tetragonal ZrO2 (P = 15 GPa) was studied in rigid-ion Morse (force field) (remark: doubtful), where its atomic volume equals 10.5 Å3/atom. When ZrO2 (P42/nmc) at ambient pressure is measured, the volume is 11.13 Å³/atom (diffraction).

Ge1 Hf1 Zr1 (space group #129) was studied in HSE06 hybrid DFT, where its atomic volume equals 19.7 Å3/atom.

Mn2 N1 (space group #194) (+2.4% (0001) biaxial strain) was studied in DFT (PBEsol), where its DOS near EF (about ±0.2 eV) equals 0.799 states/eV per atom, its elastic strain energy equals 19.42 meV atom⁻¹ and its mean in-plane stress σ∥ (positive = tensile) equals 14.93 GPa.

V2Mn3Al (space group Cmmm) (+1.6% uniaxial strain along [100]) was studied in r2SCAN meta-GGA (remark: doubtful), where its DOS near EF (about ±0.2 eV) equals 0.337 states/eV per atom, its near-EF spin polarization equals 49.89 %, its largest local spin magnetic moment μ_spin equals 3.184 Bohr magnetons, its elastic strain energy equals 2.347 meV atom⁻¹ and its uniaxial stress (+ tensile, − compressive) equals 3.451 GPa.

Within r2SCAN+SOC, VPt3 (space group Pm-3m) (+2% uniaxial strain along [111]) (remark: doubtful) is found to have a net magnetization of 0.34 μB/atom. When unstrained VPt3 (Pm-3m) is measured, the saturation moment per atom is 0.025 μB (4.2 K, high-field magnetization to 150 kOe).

CuTlSe2 (space group I-42d) was studied in DFT (PBEsol), where its atomic volume equals 25.1 Å3/atom. Experimentally, it has a volume of 24.81 Å³/atom (diffraction).

ordered InAs0.25P0.75 (space group #8) was studied in GFN1-xTB (tight binding), where its bulk elastic modulus equals 64 GPa.

Within SevenNet-l3i5 (machine-learned potential), Ag3 Mg4 Sc1 (space group #229) is found to have a Debye temperature (elastic) of 231.7 K.

Ba1 Ca2 O6 Se1 (space group #148) (-1% (0001) biaxial strain) was studied in DFT (PBEsol), where its frequency of the lowest Γ-point optical mode (negative values denote imaginary frequencies) equals 96.34 1/cm, its average electronic part of the relative permittivity equals 3.905, its polarization-averaged long-wavelength refractive index equals 1.976 and its extraordinary minus ordinary refractive index equals -0.015.

Sb1 Te2 (space group #12) (in the unit cell of AsTe2) was studied in PET-OMat-S (machine-learned potential) (remark: without LO-TO splitting), where its highest phonon wavenumber at q = 0 (without LO–TO splitting) equals 158 1/cm.

Within WC, Mg1 Ni2 O3 (space group #12) is found to have a net magnetization of 0.00 μB/atom.

Within r2SCAN meta-GGA, Ag1 In1 (space group #63) (remark: doubtful) is found to have a ⟨vF⟩ of 10.85 10⁵ m/s.

ordered In0.8Al0.2Sb (space group #119) ([110], [001] shear strain component = +0.75%) was studied in HISS, where its calculated direct gap Eg,dir equals 1.058 eV, its elastic strain energy equals 0.213 meV atom⁻¹ and its shear stress τ equals 0.273 GPa.

Within DFT (PBEsol), Co2 Nb1 Ru4 Ta1 (space group #139) is found to have a ΔEf of -0.18 eV/atom.

Within HSE06 hybrid DFT, Cu3 S2 Ta1 Te2 (space group #35) (P = 4 GPa) is found to have a calculated electronic band gap of 1.78 eV.

Within DFT (PBEsol), As1 Cs2 K2 Mg4 Sb3 (space group #107) (remark: doubtful) is found to have a static dielectric constant of 13.1.

Al8 Cu3 Ir1 (space group #89) was studied in DFT (PBEsol) (remark: doubtful: the cell and its end members may not have kept one structure), where its energy relative to the composition-weighted average of Al2Cu and Al2Ir in their I4/mcm forms equals -4.032 meV atom⁻¹.

Hf1 Se10 W4 (space group #164) was studied in HSE06 hybrid DFT, where its DOS near EF (about ±0.4 eV) equals 0.329 states/eV per atom.

Within r2SCAN+SOC, Au3 Ca2 (space group #164) (in the unit cell of Ca2Cu3) is found to have a DOS near EF (about ±0.2 eV) of 0.366 states/eV per atom.

Within r2SCAN+D3(BJ)-ATM, rhombohedral Al4C3 is found to have an atomic volume of 11.4 Å3/atom. Measurements on it find a volume of 11.42 Å³/atom (diffraction).

Within HSE06 hybrid DFT, Al1 As5 Ga4 In1 P1 (space group #25) is found to have a mean nearest-neighbour (NN) distance of aluminum for a coordination number of 4 of 2.472 Å.

Within DFT (PBEsol), Cd1 Hg1 Mg1 S3 (space group #44) is found to have a ΔEf of -0.75 eV/atom.

Within MACE-MPA-0 (machine-learned potential), In4 Li5 (space group #164) is found to have an atomic volume of 19.5 Å3/atom.

CsZn4BiAs2 (space group P4/mmm) (+2% uniaxial strain along [001], other dimensions held) was studied in PET-OMat-S (machine-learned potential) (remark: without LO-TO splitting), where its highest phonon wavenumber at q = 0 (without LO–TO splitting) equals 202 1/cm.

Ni8SnGe (space group C2/m) (on the lattice of Pd8SnGe) was studied in r2SCAN meta-GGA, where its net magnetization equals 0.46 μB/atom.

Within PET-OMAD-S (machine-learned potential), Cd1 Hf1 O3 (space group #148) (+2.4% (10-10) biaxial strain) is found to have a frequency of the lowest Γ-point optical mode (negative values denote imaginary frequencies) of 89.58 1/cm.

Within DFT-LDA, Cs2CaCd2Se4 (space group C2/m) (-3% biaxial strain in the (010) plane) is found to have a calculated electronic band gap of 1.20 eV.

TaRh2 (space group P63/mmc) was studied in r2SCAN+SOC, where its DOS near EF (about ±0.2 eV) equals 0.818 states/eV per atom.

Within r2SCAN+D3(BJ), TiSe3 (space group P21/m) (+2.4% shear strain between [010] and [100]) is found to have a frequency of the lowest Γ-point optical mode (negative values denote imaginary frequencies) of 47.28 1/cm.

Within HSE06+D3(BJ), Br2 I1 La1 (space group #36) (+2% axial strain in the [100] direction) is found to have a calculated direct gap Eg,dir of 3.615 eV, an elastic strain energy of 1.998 meV atom⁻¹ and a uniaxial stress (+ tensile, − compressive) of 0.972 GPa.

La2 Pd1 Si3 (space group #25) (+3% biaxial strain parallel to (001), zero out-of-plane strain) was studied in optB88-vdW, where its DOS near EF (about ±0.2 eV) equals 0.466 states/eV per atom.

Nb2 Ta1 Ti1 W4 (space group #12) was studied in PET-OMat-S (machine-learned potential), where its frequency of the lowest Γ-point optical mode (negative values denote imaginary frequencies) equals 120.7 1/cm.